{"formula": "PtSeTe", "sg": "C2/m", "xc": "rVV10", "average volume per atom [Å³/atom]": 24.5}
{"formula": "SnCdCs₂TeSe₃", "sg": "Cm, monoclinic", "xc": "PBEsol", "average volume per atom [Å³/atom]": 33.9}
{"formula": "Pt₂YGe₂", "sg": "P4/nmm, tetragonal", "xc": "r2SCAN", "average volume per atom [Å³/atom]": 18.4}
{"formula": "β-MoB", "sg": "Cmcm", "xc": "r2SCAN", "average volume per atom [Å³/atom]": 10.3, "measured": "MoB (I41/amd): volume = 10.23 Å³/atom (diffraction)"}